DFT results

At the hybrid DFT (HSE06) level, Ge_In in TiAl3-type InPd₃ (I4/mmm) (on 1 of 8 sublattice sites) shows a ΔE_sub of 0.57 eV.
According to hybrid DFT (HSE06), Va_Rb (q = 0) (site 1 of 3) in monoclinic Sn₂Cd₂Rb₃Cs (Pm) (periodic cell with 32 atoms) (remark: doubtful: the k-mesh, or the interpolation on it, may be too coarse) has a calculated largest gap near EF of 0.320 eV.
At the PET-OMat-S (machine-learned potential) level, tetragonal ZrTiCrN₃ (I4mm) shows a lowest Γ-point phonon frequency excluding acoustic modes (imaginary reported as negative) of 128.0 cm-1.
At the DFT (PBEsol) level, triclinic Sn₄Ni₂Pd (P-1) shows a volume per atom of 18.4 A^3/atom.
According to HSE03, the (10-10) surface of Sc8Te (P-62m) (14.5 Å film) has a calculated band gap Eg of 0.00 eV.
According to DFT (r2SCAN), Ge_As in tetragonal Pd₇MgAs₂Te₂ (I4/mmm) (on 1 of 4 sublattice sites) has a density of states within about 0.4 eV of the Fermi energy of 0.400 states/eV per atom.
At the WC level, B3 magnesium selenide shows a calculated largest gap near EF of 2.410 eV and a calculated energy gap between occupied and unoccupied states of 2.410 eV. In the lab, it shows a band gap of 4.05 eV (zinc blende, 300 K).
At the MACE-MPA-0 (machine-learned potential) level, tetragonal NbHf₂Ge (P4/mmm) shows a lowest Γ-point phonon frequency excluding acoustic modes (imaginary reported as negative) of 73.08 cm-1.
At the SCAN+rVV10 level, hexagonal In₅AlZr₁₂N₆ (P-62m) shows a density of states within about 0.4 eV of the Fermi energy of 0.383 states/eV per atom.
At the r2SCAN+rVV10 level, Rb2CrF5 (P4/mmm) shows a largest local magnetic moment (spin contribution) of 2.517 μB.
According to r2SCAN+D3(BJ), Va_Se (q = 0) (site 2 of 3) in trigonal GaInSeTe (P3m1) (periodic cell with 36 atoms) has an average outward displacement of the defect's nearest neighbors of 0.248 Å and a maximum host-atom displacement of 0.808 Å.
At the DFT (PBEsol) level, orthorhombic La₇Sr(100) surface (Immm) (9.2 Å thick film) shows an E_surf of 0.83 J/m².
At the DFT (r2SCAN) level, Cd_Cu in orthorhombic Cu₂GeTe₃ (copper germanium telluride) (Imm2) (10% Cd-doped) shows an a of 4.391 Å, a lattice parameter b of 12.70 Å, a lattice parameter c of 5.923 Å, an average bond length at the dopant site (4 nearest neighbors) of 2.814 Å and a ΔV/V (per-atom volumes) of 2.650 %.
According to TASK, triclinic GaAlMgS₂Se₂ (P1) (remark: doubtful) has a harmonic average of the effective mass of holes over crystal directions of 1.528 m0.
According to DFT (r2SCAN), tetragonal AuCuRbCsCl₆ (I-4m2) has a volume per atom of 27.4 A^3/atom.
At the mBEEF level, monoclinic cesium trichlorostannate(001) surface (P2₁/c) (23.0 Å thick film) shows an ionization potential (IP) of 6.22 eV. In experiments on CsSnCl3 (Pm-3m), the ionisation energy is 6.44 eV (film, UPS aligned with DFT DOS).
At the WC level, monoclinic In₂PSb(010) surface (P2₁/m) (11.0 Å thick film) shows a density of states within about 0.2 eV of the Fermi energy of 0.417 states/eV per atom.
According to DFT (LDA), a 2D slab of monoclinic PtHf₃Se₈ (C2/m) (2-layer) has an electron affinity (EA) of 5.13 eV.
At the hybrid DFT (HSE06) level, Ti4TaNbP2 (Amm2) shows a longitudinal wave velocity of the polycrystalline aggregate of 6.698 km s⁻¹, a vt (polycrystal) of 3.740 km s⁻¹ and a Debye temperature ΘD from the average sound velocity of 499.1 K.
According to PBEsol+DMFT, orthorhombic InRh₂Y₂(010) surface (Immm) (8.7 Å thick film) has a calculated band gap Eg of 0.00 eV.
According to DFT (PBEsol), Ir_Rh (q = 0) (next to 2 Fe, 8 Ir and 2 Rh) in triclinic Rh₅Ir₅Fe₂ (P-1) (periodic cell with 36 atoms) (remark: not the ground state) has a density of states within about 0.4 eV of the Fermi energy of 1.143 states/eV per atom, a near-EF spin polarization of 4.46 %, a M_tot per cell of 12.84 μB and a largest local magnetic moment (spin contribution) of 2.418 μB.
According to HISS, rhombohedral Sn₄AgCo₂(10-11) surface (R-3m) (10.7 Å thick film) (remark: doubtful: it includes the strain energy of another functional's geometry) has an E_surf of 1.07 J/m².
According to DFT (r2SCAN), hexagonal PdHfAs(10-10) surface (P-62m) (23.0 Å thick film) has a work function of 3.94 eV.
At the DFT (r2SCAN) level, tetragonal RuHf₂Si₂(100) surface (P4/mbm) (15.6 Å thick film) shows a density of states within about 0.2 eV of the Fermi energy of 0.488 states/eV per atom.
According to HSE12s, tetragonal TiSiC₂(100) surface (P-4m2) (14.3 Å thick film) has an ionization potential (IP) of 4.73 eV.
According to PET-OMat-S (machine-learned potential), tetragonal SnMnSr₃O₇ (I4mm) (remark: not the ground state) has a volume per atom of 13.8 A^3/atom.
At the PET-MAD-S 1.6 (machine-learned potential) level, tetragonal Zn₅Hf₄Mg(110) surface (P4/mmm) (9.1 Å thick film) shows an E_surf of 1.75 J/m².
According to DFT (PBEsol), a neutral Ti vacancy in TiNbCo5Al (P4/mmm) (32-atom cell, from the pure elements) has an E_f of 3.06 eV.
According to r2SCAN+D4, tetragonal AgLi₂PSe₄ (I-42m) has a median optical transition energy of 5.302 eV and an alloy formation enthalpy from the I-42m parent compounds Li₃PSe₄ and Ag₃PSe₄ of -9.647 meV atom⁻¹.
At the DFT (PBEsol) level, N substituting for O (site 1 of 2) in MgBi2O6 (P42/mnm) (1 in 24) shows a ΔE_sub of 4.38 eV.
At the DFT (r2SCAN) level, rhombohedral AlCu₂Co₂(10-11) surface (R-3m) (6.6 Å thick film) shows a density of states within about 0.2 eV of the Fermi energy of 0.533 states/eV per atom, a near-EF spin polarization of -40.38 % and a largest local magnetic moment (spin contribution) of 1.876 μB.
According to DFT (LDA), tetragonal Al₄AgNi₂Co (P4/mmm) has a density of states within about 0.4 eV of the Fermi energy of 0.502 states/eV per atom and a largest local magnetic moment (spin contribution) of 0.000 μB.